DFT results

When Pd1 Sb3 V3 [P1] is calculated with r2SCAN+rVV10, the maximum local moment m_max is 2.01 Bohr magnetons, the μ_0M_s is 0.00 T and the absolute spin polarisation at the Fermi level is 0.00 %. When Eu1 Nb2 V2 [P-3m1] is calculated with r²SCAN (remark: the magnetic order is undecided), the maximum local moment m_max is 7.29 Bohr magnetons, the μ_0M_s is 0.00 T and the absolute spin polarisation at the Fermi level is 0.00 %. We ran r2SCAN+U on layered Li2MnO3 [C2/m] (remark: the magnetic order is undecided) and found that its maximum local moment m_max is 2.61 Bohr magnetons, its μ_0M_s is 0.00 T and its magnetic energy difference ΔE = E_other − E_FM (lowest-energy other order) is -0.4 meV per magnetic atom. When it is measured, the ordered moment is 2.296 μB (single crystal, for Mn, 10 K, single-crystal neutron diffraction). We ran r²SCAN on Ge1 Ir1 O4 [R-3m] (remark: the magnetic order is undecided) and found that its maximum local moment m_max is 0.17 Bohr magnetons, its μ_0M_s is 0.06 T, its absolute spin polarisation at the Fermi level is 28 % and its magnetic energy difference ΔE = E_other − E_FM (lowest-energy other order) is 2 meV per magnetic atom. When Sb4 Sc2 V3 [P6_3/mmc] is calculated with r2SCAN+rVV10 (remark: the magnetic order is undecided), the maximum local moment m_max is 0.93 Bohr magnetons, the μ_0M_s is 0.01 T and the absolute spin polarisation at the Fermi level is 16 %. When Fe1 Ga1 O3 [Cm] is calculated with r2SCAN+U, the maximum local moment m_max is 4.00 Bohr magnetons, the μ_0M_s is 0.00 T and the magnetic energy difference ΔE = E_other − E_FM (lowest-energy other order) is -134 meV per magnetic atom. In the lab, Fe1 Ga1 O3 (Pc2_1n, Pna21) shows an ordered moment of 3.9 μB (for Fe, Fe1 site). In the lab, Fe1 Ga1 O3 (orthorhombic Pc2_1n, Pna21) shows a saturation moment per atom of 0.09 μB (ceramic, 5 K, vibrating sample magnetometry). We ran r2SCAN+U on Li1 O2 V1 [C2/m] (remark: the magnetic order is undecided) and found that its maximum local moment m_max is 1.48 Bohr magnetons and its μ_0M_s is 0.00 T. We ran HSE06 on Co1 K2 O3 [Cmce] and found that its maximum local moment m_max is 2.96 Bohr magnetons, its μ_0M_s is 0.00 T and its magnetic energy difference ΔE = E_other − E_FM (lowest-energy other order) is -204 meV per magnetic atom. When Co3GaGe2 [P6/mmm] is calculated with r²SCAN, the maximum local moment m_max is 0.92 Bohr magnetons, the μ_0M_s is 0.00 T, the absolute spin polarisation at the Fermi level is 0.00 % and the magnetic energy difference ΔE = E_other − E_FM (lowest-energy other order) is -18 meV per magnetic atom. We ran r2SCAN+U on Mn3SiO8 [C2/c] and found that its maximum local moment m_max is 2.53 Bohr magnetons, its μ_0M_s is 0.00 T and its magnetic energy difference ΔE = E_other − E_FM (lowest-energy other order) is -14 meV per magnetic atom. When Ba1 F6 Sr1 Ti1 [Aea2] is calculated with r2SCAN+U (remark: the magnetic order is undecided), the maximum local moment m_max is 1.29 Bohr magnetons, the μ_0M_s is 0.15 T and the magnetic energy difference ΔE = E_other − E_FM (lowest-energy other order) is 0.0 meV per magnetic atom. When Al1 Os3 Tc4 [P4/mmm] is calculated with r²SCAN (remark: the magnetic order is undecided), the maximum local moment m_max is 0.37 Bohr magnetons, the μ_0M_s is 0.00 T, the absolute spin polarisation at the Fermi level is 0.00 % and the magnetic energy difference ΔE = E_other − E_FM (lowest-energy other order) is -3 meV per magnetic atom. We ran r²SCAN on O8 Os2 Pb3 [P2] and found that its maximum local moment m_max is 1.05 Bohr magnetons and its μ_0M_s is 0.00 T. When O4 Ru1 Zr1 [P2_1/c] is calculated with r²SCAN, the maximum local moment m_max is 0.55 Bohr magnetons, the μ_0M_s is 0.00 T and the magnetic energy difference ΔE = E_other − E_FM (lowest-energy other order) is -33 meV per magnetic atom. When Fe1 O2 Zn1 [Pna2_1] is calculated with r2SCANh (remark: the magnetic order is undecided), the maximum local moment m_max is 3.24 Bohr magnetons and the μ_0M_s is 0.00 T. When CsMnF4 [P4/n] is calculated with r2SCAN+U (remark: the magnetic order is undecided), the maximum local moment m_max is 3.29 Bohr magnetons, the μ_0M_s is 0.46 T and the magnetic energy difference ΔE = E_other − E_FM (lowest-energy other order) is 0.0 meV per magnetic atom. Experimentally, it has an ordered moment of 4 μB (for Mn, 2.2 K, neutron powder diffraction). When Fe1 Mg1 Mn1 S3 [P3m1] is calculated with r2SCAN+rVV10, the maximum local moment m_max is 4.29 Bohr magnetons and the μ_0M_s is 0.00 T. When O5 Ru1 Ta1 [P2_1/c] is calculated with r2SCAN+rVV10, the maximum local moment m_max is 1.24 Bohr magnetons, the μ_0M_s is 0.00 T, the absolute spin polarisation at the Fermi level is 0.00 % and the magnetic energy difference ΔE = E_other − E_FM (lowest-energy other order) is -115 meV per magnetic atom. When SrCrN2 [I-42d] is calculated with r²SCAN, the maximum local moment m_max is 1.66 Bohr magnetons, the μ_0M_s is 0.41 T and the magnetic energy difference ΔE = E_other − E_FM (lowest-energy other order) is 51 meV per magnetic atom. We ran r²SCAN on GeNbO [P21/c] (remark: the magnetic order is undecided) and found that its maximum local moment m_max is 0.07 Bohr magnetons, its μ_0M_s is 0.01 T, its absolute spin polarisation at the Fermi level is 16 % and its magnetic energy difference ΔE = E_other − E_FM (lowest-energy other order) is 0.0 meV per magnetic atom. When F5 Fe2 K1 O1 [P4/mmm] is calculated with r2SCAN+U, the maximum local moment m_max is 3.91 Bohr magnetons, the μ_0M_s is 0.00 T and the magnetic energy difference ΔE = E_other − E_FM (lowest-energy other order) is -210 meV per magnetic atom. When F2 Ru3 Se5 [P2_1/c] is calculated with r2SCAN+rVV10, the maximum local moment m_max is 1.78 Bohr magnetons, the μ_0M_s is 0.00 T, the absolute spin polarisation at the Fermi level is 0.00 % and the magnetic energy difference ΔE = E_other − E_FM (lowest-energy other order) is -4 meV per magnetic atom. We ran r²SCAN on Nb2 O6 Sc1 [P2_1/c] (remark: the magnetic order is undecided) and found that its maximum local moment m_max is 0.22 Bohr magnetons, its μ_0M_s is 0.10 T, its absolute spin polarisation at the Fermi level is 70 % and its magnetic energy difference ΔE = E_other − E_FM (lowest-energy other order) is 2 meV per magnetic atom. We ran r²SCAN on Au2 O6 Ru1 Sc1 [P1] and found that its maximum local moment m_max is 1.40 Bohr magnetons, its μ_0M_s is 0.00 T, its absolute spin polarisation at the Fermi level is 0.00 % and its magnetic energy difference ΔE = E_other − E_FM (lowest-energy other order) is -84 meV per magnetic atom.